First-principles data

| formula | symmetry | method | result | experiment |
|---|---|---|---|---|
| Ni$_2$MoO$_4$ | Cmmm | r²SCAN+U | volume 11.0 Å³/atom | - |
| YCo$_4$B | P6/mmm | GGA-PBE | volume 12.3 Å³/atom | volume = 12.54 Å³/atom (diffraction) |
| La2MnAlO6 | P21/c | r²SCAN+U | formation energy -3.34 eV/atom | - |
| BaSrCrF$_6$ | Pmmm | HSE | calculated band gap 4.00 eV | - |
| Bi$_2$O$_2$(SeO$_3$) | Cmc2$_1$ | HSE | calculated band gap 4.07 eV | - |
| Cs$_2$InCl$_5$ | Cmcm | r²SCAN+rVV10 | volume 34.2 Å³/atom | - |
| Ge3TeSe2 | R3m | r²SCAN+D4 | calculated band gap 0.00 eV | - |
| YRuO$_3$ | Pnma | r²SCAN+rVV10 | largest altermagnetic splitting 0.10 eV; mean altermagnetic splitting 0.016 eV; lead of the best altermagnetic order over the best other 2.7 meV per magnetic atom | - |
| Mn$_4$Ta$_2$O$_9$ | P$\bar{3}$c1 | r²SCAN+U | volume 11.7 Å³/atom | - |
| Pr$_2$SiB$_5$ | Cmmm | GGA-PBE | bulk modulus 140 GPa | - |
| SrBe$_2$WO$_6$ | I4$_1$/a | r²SCAN | volume 12.0 Å³/atom | - |
| YbCuAs$_2$ | P4/nmm | r²SCAN | density 8.68 g/cm³; energy above competing phases -25 meV/atom; cohesive energy 3.70 eV/atom; states at Fermi level 0.75 per eV per atom | - |
| PbThO$_3$ | P4/nmm | r²SCANh | calculated band gap 3.30 eV | - |
| YbNiSi | Pnma | r²SCAN | calculated band gap 0.00 eV | - |
| AlRuCl$_7$ | P$\bar{1}$ | r²SCAN+rVV10 | density 2.90 g/cm³; energy above competing phases 52 meV/atom; cohesive energy 3.39 eV/atom | - |
| Ta4Zn3 | P6/mmm | r²SCAN | shear modulus 121 GPa; Young's modulus 298 GPa | - |
| Li$_2$BiFe$_3$O$_8$ | P4$_3$32 | r²SCAN+U | density 5.40 g/cm³; energy above competing phases 39 meV/atom | - |
| W$_2$Se$_7$ | P3m1 | r²SCAN+rVV10 | density 7.34 g/cm³; energy above competing phases 79 meV/atom; cohesive energy 4.30 eV/atom | - |
| YMgFe$_2$Co$_2$ | Imm2 | r²SCAN | largest atomic moment 2.72 μB; magnetisation 0.95 T; size of the spin polarisation at Fermi level 50 %; lead of parallel spins over the best other order 123 meV per magnetic atom | - |
| gamma-Fe$_2$SiO$_4$ | Fd$\bar{3}$m | r²SCAN+U | density 4.81 g/cm³; energy above competing phases 16 meV/atom | density = 4.848 g/cm³ (spinel, from X-ray cell) |
| Li$_7$PH$_4$ | I4/mmm | r²SCAN | formation energy -0.54 eV/atom | - |
| Li$_2$NiO$_2$F | Immm | r²SCAN+U | mass that the first step gives off as O2 6.5 % | - |
| HfSeS | P3m1 | r²SCAN+rVV10 | formation energy -1.67 eV/atom | - |
| MnF2 | P-31m | GGA-PBE | density 3.89 g/cm³; energy above competing phases 32 meV/atom; cohesive energy 4.38 eV/atom | MnF2 (P42/mnm): cohesive energy = 294 kcal/mol (total bonding energy per mole of formula units); MnF2 (tetragonal, P42/mnm): density = 3980 kg/m³ (298 K) |